tetragonal Na2TiWN4 (space group I-4) by r2SCAN meta-GGA (remark: doubtful) => electron band mass 0.85 m_0
orthorhombic InTlAl3Sb5 (space group Imm2) by r²SCANh => calculated band-gap energy 0.99 eV
orthorhombic MnIr2 (space group Cmmm), +1.2% uniaxial strain along [010] by r2SCAN meta-GGA (remark: without LO-TO splitting) => highest optical phonon frequency at Γ 252 cm⁻¹
rhombohedral CsI3 (space group R-3m) by r2SCAN meta-GGA => V/N 48.7 Å³ per atom [experiment: CsI3 (Pnma): volume 47.45 Å³/atom (diffraction)]
trigonal Mg3Cd3Se2Te4 (space group P3m1) by PBEsol+D3(BJ) => calculated band-gap energy 0.84 eV
tetragonal SrMg2Y (space group P4/mmm) by vdW-DF3-opt2 => elastic stiffness coefficient c13 23.89 GPa, elastic stiffness coefficient c33 40.78 GPa, elastic stiffness coefficient c44 25.00 GPa, Poisson's ratio from the Hill-averaged bulk and shear moduli 0.272
rhombohedral MgZnSe2 (space group R3m) by SevenNet-l3i5 (machine-learned potential) => formation energy per atom -0.97 eV atom⁻¹
tetragonal CsLiTe (space group P4/nmm) by rSCAN => hole conductivity effective mass (directional harmonic mean) 0.794 m_0
trigonal Bi2O2S (space group P-3m1), -2% biaxial strain in the (0001) plane by r2SCAN meta-GGA => calculated minimum direct energy gap 2.439 eV
Zn2SeTe (space group I-42d) by PET-OMat-S (machine-learned potential) => shear modulus (VRH average) 23.59 GPa, E_VRH 60.79 GPa, elastic stiffness coefficient c11 67.62 GPa, elastic stiffness coefficient c12 37.66 GPa, elastic stiffness coefficient c13 38.38 GPa, elastic stiffness coefficient c33 67.51 GPa
CsOsF6 (space group R-3), +3% uniaxial strain along [1-100], other dimensions held by HSE06 hybrid DFT => largest local spin magnetic moment μ_spin 1.728 μB, strain energy E_s 0.743 meV atom⁻¹, uniaxial stress σ (positive in tension) 0.448 GPa
monoclinic Ag3BiS2Te2 (space group C2) by PET-OMat-S (machine-learned potential) (remark: without LO-TO splitting) => highest optical phonon frequency at Γ 232 cm⁻¹